First-principles data

AlN<sub>3</sub>Y<sub>2</sub> in Immm; DFT (PBEsol); atomic volume: 12.5 Å³/atom
SiC in P-6m2; DFT (PBEsol); atomic volume: 8.9 Å³/atom [observed: SiC (51-layer polytype, R3m): volume 10.34 Å³/atom (diffraction)]
H<sub>4</sub>Pt in I4<sub>1</sub>md, -2% biaxial strain in the (001) plane; PET-OMAD-S (machine-learned potential); atomic volume: 7.8 Å³/atom
Pt<sub>2</sub>S<sub>6</sub>Sn in P-31m, -1% biaxial strain in the (0001) plane; rev-vdW-DF2; atomic volume: 20.8 Å³/atom
TaVWN3 in Amm2, +2.4% uniaxial strain along [001]; PET-OMat-S (machine-learned potential); atomic volume: 10.2 Å³/atom
C<sub>7</sub>Sc<sub>5</sub>V<sub>2</sub> in Cmmm; DFT (PBE); atomic volume: 12.3 Å³/atom
CO<sub>6</sub>Sn<sub>2</sub> in C222, at 6 GPa; DFT (PBE); atomic volume: 14.9 Å³/atom
zinc blende HgSe; DFT (r2SCAN); atomic volume: 29.7 Å³/atom [observed: volume 28.15 Å³/atom (diffraction)]